Simulation summary

Formula, Symmetry, Case, Functional, Remark, Result, experiment
Ga5P4As, I-4m2, -, DFT (LDA), -, elastic constant C13 61.06 GPa; elastic constant C33 137.2 GPa; elastic constant C44 68.20 GPa; Poisson's ratio (Hill average) 0.241; Vickers hardness (empirical estimate) 8.171 GPa; longitudinal speed of sound in a polycrystal 5.936 km/s, -
Heusler ZrPd2In, -, -, HISS, -, volume 17.7 Å³/atom, -
Li4AgAu3S4, C2/m, -, DD-PBE0+SOC, -, computed band gap 2.25 eV, -
LaCd5, P6/mmm, in the LaAg5 lattice, DFT (r2SCAN), -, mean distance to the nearest neighbour 2.890 Å; mean distance from the Cd site to its first shell of neighbours 2.830 Å, -
SnBr2I2, C2/c, -, SevenNet-0+D3(BJ) (machine-learned potential), -, volume 39.8 Å³/atom, -
CaGa2SiP2N2, Fmm2, -, DFT (PBEsol), -, shear modulus (Hill average) 52.03 GPa; Young's modulus (Hill average) 133.3 GPa; highest zone-centre vibration of the computed cell 775.2 cm⁻¹; Poisson's ratio (Hill average) 0.282; longitudinal speed of sound in a polycrystal 6.635 km/s; transverse speed of sound in a polycrystal 3.659 km/s, -
TiZn2Ga, P4/mmm, -, hybrid DFT (HSE06), -, elastic Debye temperature 441.7 K, -
CuAsTe, Pmn21, -, DFT (LDA), doubtful: it includes the strain energy of another functional's geometry, energy of formation 0.07 eV/atom, -
YGaN2, R3m, in the ScGaN2 lattice, DFT (r2SCAN), -, lowest optical phonon at the zone centre (negative if imaginary) -66.53 cm⁻¹, -
Sr2Pd2Mn2SiGe3, C2, -, DFT (PBEsol), -, bulk modulus 81 GPa, -
Lu2TaNbO8, P2, -, HSE06+BSE, doubtful, binding energy of the lowest direct exciton 1.022 eV; refractive index at 589 nm with excitons 2.233, -
Ti3RhMnCo, I4/mmm, -, DFT (PBEsol), -, density 7.547 g/cm³; mean distance to the nearest neighbour 2.549 Å; lattice constant a 4.188 Å; lattice constant c 18.09 Å; mean distance from Co to its 8 nearest neighbours 2.546 Å; mean distance from Mn to its 8 nearest neighbours 2.547 Å, -
WPd3Cu2, P4/mmm, -, PET-OMAD-S (machine-learned potential), -, energy of formation -0.09 eV/atom, -
ottemannite (Sn2S3), Pnma, "+1.5% strain along [010], no Poisson relaxation", hybrid DFT (HSE06), -, "computed smallest direct gap 1.681 eV; energy relative to the unstrained cell 1.476 meV/atom; uniaxial stress, positive in tension 1.228 GPa", -
Ga5AlN4As2, P3m1, -, PET-MAD-S 1.6 (machine-learned potential), -, bulk modulus 127 GPa, -
Rh7In, Fm-3m, -, DFT (LDA), -, bulk modulus 281 GPa, -
Sn2Bi2Te5, Cm, -, DFT (r2SCAN), -, lattice constant a 14.17 Å; lattice constant b 6.334 Å; lattice constant c 10.01 Å; density 6.724 g/cm³; mean distance to the nearest neighbour 2.998 Å; β of the conventional cell 134.7 °, -
GaAlAsSb, R3m, +3% shear strain between [11-20] and [0001], DFT (r2SCAN), -, lowest optical phonon at the zone centre (negative if imaginary) 41.92 cm⁻¹, -
Co2HfV, P4/mmm, -, rev-vdW-DF2, -, computed band gap 0.00 eV, -
Si4C3Ge, I-42m, -, hybrid DFT (HSE06), -, computed smallest direct gap 0.811 eV, -
K2TeS2, Cmc21, -, DFT (PBEsol), -, volume 27.9 Å³/atom, -
ScTiB4, P6/mmm, -, OFR2, -, density of states within about 0.2 eV of the Fermi level 0.255 states/eV per atom, -
MgTaCo2, P4/mmm, -, MACE-MPA-0 (machine-learned potential), -, energy of formation -0.15 eV/atom, -
Ru2GeZn, P4/mmm, -, hybrid DFT (HSE06), -, elastic Debye temperature 440.0 K, -
Ta3In, Pm-3n, -, DFT (LDA), -, density of states within about 0.2 eV of the Fermi level 1.440 states/eV per atom, -
ordered P2Se0.5S0.5, P-1, -, DFT (LDA), doubtful: it relaxed to a cell whose proportions differ from the given one's by over 8%, energy of mixing from P2Se and P2S in the C2/m structure -1.889 meV/atom, -
InTe, Immm, -, PET-OMAD-S (machine-learned potential), -, volume 29.0 Å³/atom, InTe (Fm-3m): volume = 29.22 Å³/atom (diffraction)
NaLuPo2, R-3m, -, revTPSS, -, computed smallest direct gap 1.429 eV, -
IrPtCu6, P4/mmm, -, DFT (PBEsol), without LO-TO splitting, top optical phonon 246 cm-1, -
LiTaSe3, R3c, -, SCAN+rVV10, -, energy of formation -0.86 eV/atom, -
ZnSnPAs, I212121, -, PET-MAD-S 1.6+D3(BJ) (machine-learned potential), -, energy of formation -0.26 eV/atom, -
LaCeIr2Ga6, Amm2, -1% biaxial strain in the (001) plane, DFT (PBEsol), -, lowest optical phonon at the zone centre (negative if imaginary) 45.83 cm⁻¹, -